Computed values

crystal  space group  system  functional  remark  result  experimental value
MnZn4Se5  R3m  (11-20) surface, 4.1 Å film  DFT (r2SCAN)  -  surface energy γ 0.36 J m-2  -
orthorhombic ordered Zr0.25Ti0.75N  No. 65  neutral nitrogen interstitial (N_i), 32-atom cell, μ_i = μ_i(pure element)  DFT (r2SCAN)  doubtful: it includes the strain energy of another functional's geometry  E_f 3.03 eV  -
monoclinic Ga2InSSe2  No. 8  sheet, 2-layer slab  r2SCAN+rVV10  -  directionally averaged hole effective mass (harmonic mean) 4.100 m₀  -
tetragonal SiVZr  No. 129  neutral missing silicon atom (Va_Si), 24-atom cell, μ_i = μ_i(pure element)  DFT-PBE  -  E_f 4.16 eV  -
tetragonal ordered Si0.5Ge0.5C  No. 115  -  DFT (r2SCAN)  -  bulk modulus B_0 212 GPa  -
Mg2AuCd  Fm-3m  (110) surface, 4.7 Å film  MACE-MPA-0 (machine-learned potential)  -  surface energy γ 0.58 J m-2  -
orthorhombic HfO3Pb (001) surface  No. 62  5.8-Å-thick slab  DFT (LDA)  -  calculated electronic band gap 3.53 eV  bulk HfO3Pb (perovskite, Pbam): band gap = 3.4 eV (optical measurement)
CdHg2SeTe2  P3m1  (11-20) surface, 9.2 Å film  DFT (LDA)  -  electron affinity 4.41 eV  -
BiSbSeTe2  -  Cl substituting for Se in a sheet, 1 in 4  PW91  -  work function Φ 4.09 eV  -
MgB2TiO6  R-3  Ag substituting for Mg, 1 in 4  DFT-PBE  -  net μ_spin per cell 1 Bohr magnetons; highest spin moment of any atom 0.442 Bohr magnetons  -
tetragonal Cd (100) surface  No. 139  13.4-Å-thick slab  DFT-PBEsol  -  work function Φ 3.95 eV  Cd (A3, P63/mmc): work function = 4.1 eV
hexagonal MoN2Ru (11-20) surface  No. 194  7.2-Å-thick slab  PET-OMAD-S (machine-learned potential)  -  surface energy γ 2.00 J m-2  -
rhombohedral AgCo (11-20) surface  No. 166  6.8-Å-thick slab  WC  -  electronic density of states near the Fermi level (within about 0.2 eV) 1.117 states/eV per atom; spin polarization around the Fermi energy -72.02 %; highest spin moment of any atom 1.922 Bohr magnetons  -
orthorhombic InN6Sc4Y  No. 65  neutral indium antisite on the scandium site (InSc) (site 2 of 2), 24-atom cell, μ_i = μ_i(pure element)  SevenNet-l3i5 (machine-learned potential)  -  E_f 4.48 eV  -
orthorhombic ordered Zr0.5Ti0.5NCl  No. 25  sheet, 1-layer slab  DFT-PBE  doubtful  electron affinity 5.42 eV  -
tetragonal CoCr (110) surface  No. 123  5.2-Å-thick slab  DFT-PBE  doubtful  electronic density of states near the Fermi level (within about 0.2 eV) 1.602 states/eV per atom  -
orthorhombic LaTe3  No. 63  sheet, 2-layer slab  PBE+D3  doubtful  electronic density of states near the Fermi level (within about 0.2 eV) 0.278 states/eV per atom  -
cubic AgBa2Sb  No. 225  -  PW91  doubtful: it includes the strain energy of another functional's geometry  E_form -0.73 eV per atom  -
triclinic ordered InTe0.5Se0.5  No. 1  -  PBE+D3(BJ)  -  a 4.296 Å; lattice constant b 6.421 Å; lattice parameter c 17.58 Å  -
rhombohedral ordered Mg0.5Cd0.5Te (11-20) surface  No. 160  7.0-Å-thick slab  LAK  doubtful: it includes the strain energy of another functional's geometry  surface energy γ 0.36 J m-2  -
monoclinic Al2BGaN4  No. 6  neutral missing gallium atom (VGa), 32-atom simulation cell  rev-vdW-DF2  -  net μ_spin per cell 3 Bohr magnetons; highest spin moment of any atom 0.449 Bohr magnetons  -
tetragonal As2Fe2Sr (101) surface  No. 139  7.4-Å-thick slab  DFT-PBE  doubtful  electronic density of states near the Fermi level (within about 0.2 eV) 0.854 states/eV per atom  -
rhombohedral Al2NbRu4Ti  No. 166  hafnium on the niobium site (HfNb), substituted fraction x = 1/4  DFT (r2SCAN)  doubtful  electronic density of states near the Fermi level (within about 0.4 eV) 0.534 states/eV per atom  -
rhombohedral Mo2N (10-11) surface  No. 166  9.8-Å-thick slab  DFT-PBEsol  -  surface energy γ 2.60 J m-2  -
orthorhombic ordered PdGe0.5Si0.5 (100) surface  No. 31  7.0-Å-thick slab  DFT (LDA)  -  electronic density of states near the Fermi level (within about 0.2 eV) 0.354 states/eV per atom  -
orthorhombic HfIrO8Ru2  No. 47  neutral missing oxygen atom (VO) (next to 1 Hf and 2 Ru), 24-atom cell, μ_i = μ_i(pure element)  DFT-PBE  -  E_f 3.72 eV  -
CdCl2  R-3m  sheet, 3 layers  hybrid DFT (HSE06)  -  electron affinity 4.03 eV  -
GaIn2PAs2  I-4m2  (100) surface, 4.2 Å film  revPBE+D3  doubtful: it includes the strain energy of another functional's geometry  surface energy γ 0.62 J m-2  -
half-Heusler CuMgSb  -  cadmium on the copper site (CdCu), substituted fraction x = 1/8  rev-vdW-DF2  -  electronic density of states near the Fermi level (within about 0.4 eV) 0.168 states/eV per atom  -
AlAs (110) surface  -  10.0-Å-thick slab  HSEsol  -  calculated electronic band gap 1.44 eV  bulk AlAs (zincblende, F-43m): band gap = 2.15 eV (300 K, indirect, excitonic gap, photoluminescence)
monoclinic ordered BiSbSe0.5Te2.5  No. 6  sheet, 1-layer slab  vdW-DF-cx  doubtful: it includes the strain energy of another functional's geometry  E_form -0.13 eV per atom  -
CuAu-ordered InGaSb2  P-4m2  Cd substituting for In, 25% Cd  DFT (r2SCAN)  -  calculated electronic gap between occupied and empty levels 0.000 eV  -